Simulation summary

| crystal | symmetry | case | functional | remark | result | experimental value |
|---|---|---|---|---|---|---|
| PtScF6 | P-1 | - | DFT-r2SCAN | - | net magnetization 0.00 μB/atom | - |
| LuSc2Hf6 | R3m | - | DFT-r2SCAN | - | heat of formation 0.03 eV atom⁻¹ | - |
| CsCrF5 | Immm | - | r2SCAN+U | - | net magnetization 0.00 μB/atom | - |
| Na3BS3 | R-3c | - | DFT-PBE | - | heat of formation -0.89 eV atom⁻¹ | - |
| Cs3K2Fe2F9 | Imm2 | - | a learned potential, on a structure that the potential relaxed and DFT didn't | - | volume of the MLFF-optimized structure without DFT optimization 18.40 A^3/atom; MLIP formation energy (MLIP-relaxed structure, no DFT relaxation) -2.776 eV atom⁻¹; MLIP energy above competing phases (MLIP-relaxed structure, no DFT relaxation) 57 meV/atom | - |
| Cs2Cd3Nb2S9 | P1 | - | G₀W₀@r2SCAN | - | theoretical smallest vertical QP gap minus fundamental QP gap (G₀W₀ without e–h interaction) 0.00 eV | - |
| RbCrTe3 | P63/mmc | - | DFT-PBE | - | volume 33.9 A^3/atom | - |
| MnVO(PO4) | C2/c | - | r2SCAN+rVV10 | the magnetic order is undecided | net magnetization 0.00 μB/atom | - |
| Heusler Co2FeSi | - | - | DFT-PBE | - | heat of formation -0.35 eV atom⁻¹ | formation enthalpy -154 kJ/mol (powder, 298 K, high-temperature direct synthesis calorimetry) |
| BaSe11O23 | Pm | - | r2SCAN+rVV10 | - | ρ_calc 4.46 g/cm3; ΔE vs. competing phases 34 meV/atom; atomisation energy per atom 3.71 eV atom⁻¹ | - |
| HfNiBe | P4/nmm | - | DFT-r2SCAN | - | volume 13.4 A^3/atom | - |
| Li3AuO | Pm-3m | - | r2SCANh | - | volume 12.1 A^3/atom | - |
| Ce5Pa | I4_1/amd | - | DFT-r2SCAN | - | bulk modulus 53 GPa | - |
| Bi2Mn3O8F2 | C2/m | double counting: following, kelvin: 600 | PBEsol+DMFT at 600 K | - | DMFT magnetic-ion character of the band-edge states (lesser of the two edge values, 0 if there is no gap or a broad band defines it) 49 % | - |
| K2W3Mo3Se6 | Pm | - | DFT-r2SCAN | - | volume 23.6 A^3/atom | - |
| Rb3Ni2F8 | Pmma | - | r2SCAN+U | - | ρ_calc 4.20 g/cm3; ΔE vs. competing phases 19 meV/atom | - |